Simulation summary

| crystal | space group | method | remark | result | experimental value |
|---|---|---|---|---|---|
| Tl4ZnBr6 | P4/mnc | r2SCAN+rVV10 | - | formation energy -1.0 eV per atom | - |
| NiGeS$_{3}$ | Amm2, orthorhombic | r2SCAN+rVV10 | - | energy above hull 124 meV/atom; cohesive energy 3.96 eV/atom; density 3.03 g/cm³ | - |
| VCrP$_{4}$ | Cm, monoclinic | r2SCAN | - | resistivity times mean free path along worst axis 177 ×10⁻¹⁶ Ω m² | - |
| Ba$_{6}$Rh$_{2}$P | C2/m, monoclinic | r2SCAN+rVV10 | - | density 5.42 g/cm³ | - |
| KSn2(PO4)3 | R-3 | r2SCAN shifted to the HSE06 gap | - | onset of direct absorption at 1 per μm 6.53 eV; calculated onset above band gap 0.73 eV; onset of direct absorption at 10 per μm 7.01 eV; direct absorption at 589 nm 0.00 per μm; efficiency of an ideal solar cell 0.5 μm thick by direct absorption 0.0 % | - |
| Co$_{2}$TiGe | P6$_{3}$/mmc, hexagonal | r2SCAN | - | volume 13 Å³ per atom | - |
| Sr$_{4}$Pd$_{5}$PtP$_{6}$ | Immm, orthorhombic | HSE06 | - | calculated band gap with spin-orbit coupling 0.00 eV | - |
| RbPbPrBr$_{6}$ | P-31c, trigonal | r2SCAN+rVV10 shifted to the HSE06 gap | 4f levels left out | onset of direct absorption at 1 per μm 4.94 eV; calculated onset above band gap 0.01 eV; onset of direct absorption at 10 per μm 4.94 eV; direct absorption at 589 nm 0.00 per μm; efficiency of an ideal solar cell 0.5 μm thick by direct absorption 0.0 % | - |
| Ba$_{2}$ZnSb$_{2}$ | Ibam, orthorhombic | r2SCAN+rVV10 | - | volume 36 Å³ per atom | volume 35.37 Å³/atom (200 K, diffraction) |
| CrPSe$_{4}$ | P-1, triclinic | r2SCAN+rVV10 | - | electron mass (at 4° from a) 0.71 m_e; electron mass (at 12° from b) 2.2 m_e; electron mass (at 12° from the normal to the ab plane) 12 m_e | - |
| GdCu$_{2}$ScO$_{2}$Se$_{2}$ | P4mm, tetragonal | r2SCAN | - | mean Bader charge (Gd) 2.03 e; mean Bader charge (Cu) 0.35 e; mean Bader charge (Sc) 2.05 e; mean Bader charge (O) -1.35 e; mean Bader charge (Se) -1.04 e | - |
| WMo$_{3}$Te$_{6}$Se$_{2}$ | P-6m2, hexagonal | r2SCAN+rVV10 | - | calculated least direct gap slope with log volume -0.88 eV; hydrostatic bulk modulus 35.0 GPa | - |
| Sc4InC2Bi | P-6m2 | r2SCAN | - | elastic constant (C11) 192 GPa; elastic constant (C12) 62.3 GPa; elastic constant (C13) 41.8 GPa; elastic constant (C33) 173 GPa; elastic constant (C44) 47.4 GPa | - |
| CrPd$_{6}$Ga | P4/mmm, tetragonal | r2SCAN | - | nearest neighbours (Pd–Ga) 2.74 Å; nearest neighbours (Pd–Pd) 2.74 Å; nearest neighbours (Cr–Pd) 2.75 Å | - |
| CaZn4Ga3 | P4/mmm | r2SCAN | - | resistivity times mean free path along worst axis 17.9 ×10⁻¹⁶ Ω m² | - |
| Ni$_{6}$AsTe$_{2}$ | I4mm, tetragonal | r2SCAN | - | states at Fermi level with spin-orbit coupling 0.61 per eV per atom | - |